Computed values

Crystal  Symmetry  System  Method  Mean atomic volume [Å^3/atom]  observed
Rb2SiF6  Fm-3m  -  r2SCAN  16.4  -
Ni2AlBe  Fm-3m  -  PBEsol  10.3  -
B19 PtMo  -  -  PBEsol  14.9  -
rocksalt ScAs  Fm-3m  -  LDA  19.2  volume = 20.39 Å³/atom (diffraction)
Ag  Fm-3m  -  PBEsol  16.6  volume = 17.06 Å³/atom (diffraction)
CuAu-ordered Ga2PAs  P-4m2  -  PET-OMAD-S (machine-learned potential)  21.4  -
NbHfSi2  R-3m  -  r2SCAN  17.9  -
wurtzite ZnS  P63mc  at 5 gigapascals  LDA  17.5  ZnS (P63mc) at ambient pressure: volume = 19.81 Å³/atom (diffraction)
hexagonal MoP  -  at 16 gigapascals  PBE  13.6  MoP (P-6m2) at ambient pressure: volume = 14.35 Å³/atom (diffraction)
zincblende BP  -  at 20 gigapascals  PBE+rVV10L  10.6  BP (F-43m) at ambient pressure: volume = 11.77 Å³/atom (diffraction)
fluorite-type SrCl2  Fm-3m  +0.5% equibiaxial strain in (110)  PBE+D3(BJ)  28.7  unstrained SrCl2 (Fm-3m): volume = 28.30 Å³/atom (diffraction)
AlB2-type ZrB2  -  -  r2SCAN  10.3  volume = 10.18 Å³/atom (diffraction)